compound; symmetry; case; lab value; functional; remark; result
orthorhombic Sr3Ir8Ge7Si; Amm2; -; -; r²SCAN; -; "crystallographic density D_x 11.00 g cm⁻³; formation energy with respect to competing phases 76 meV atom⁻¹; E_coh per atom 5.57 eV/atom; DOS at the Fermi level 0.32 per eV per atom"
NdNiO3; Pnma; -; volume 11.03 Å³/atom (diffraction); r²SCAN; -; volume per atom 11.0 Å³/atom
trigonal Na3Li3Sb2; P-3m1; -; -; r2SCAN+rVV10; -; "G-modulus 20 GPa; elastic modulus 48 GPa"
rhombohedral PbRh4O8; R-3m; -; -; r²SCAN; -; bulk modulus 91 GPa
LiZr3NiPt2AlSn2; Imm2; -; -; PBEsol; -; bulk modulus 139 GPa
tetragonal Pd2TlP2; I4/mmm; -; -; r²SCAN; -; volume per atom 20.9 Å³/atom
Ir5Pt2; R-3m; (0001) surface; -; r²SCAN; -; adsorption energy of intact H2 (r²SCAN) -0.16 eV
orthorhombic BaSrSiO4; Pnma; -; -; HSE06; -; "calculated lowest direct bandgap 5.05 eV; bandgap calculated with spin–orbit coupling (SOC) 5.04 eV; crystallographic density D_x 4.31 g cm⁻³; formation energy with respect to competing phases 42 meV atom⁻¹"
cubic TiTa15Pt16Ga16; I-43m; -; -; PBEsol; -; "crystallographic density D_x 13.51 g cm⁻³; DOS at the Fermi level 0.29 per eV per atom"
triclinic AlHf7Ge15O44(AsO4); P1; -; -; r²SCAN; -; net magnetization 0.00 Bohr magnetons per atom
orthorhombic LiAlSiO4; Pnma; (010) slab; -; r²SCAN; may be polar; surface energy 1.52 J/m²
cubic MgZn3Se4; P-43m; -; -; r²SCAN; -; ΔH_f -0.99 eV/atom
MgCdNiO4; Imma; -; -; the study of doping limits (r2SCAN, against HSE06's band edges); -; n-type pinning energy below the CBM -0.28 eV
hexagonal Sc9Hg4B16; P-6m2; -; -; r²SCAN; -; net magnetization 0.00 Bohr magnetons per atom
rhombohedral Ca2Cd2As2Se; R-3m; (01-18) slab; -; r2SCAN+rVV10; -; surface energy 0.73 J/m²
trigonal Na3Si2B6; P-3m1; -; -; r2SCAN+rVV10; -; "mean surface energy of the equilibrium morphology 0.77 J/m²; fraction of the Wulff shape covered by the predominant {hkl} family 67 %; flatness of the equilibrium crystal shape 3.65; elongation of the Wulff shape 1; equilibrium crystal shape (ECS) sphericity Ψ 0.67; formation energy at a particle size of 5 nm 0.000 eV/atom"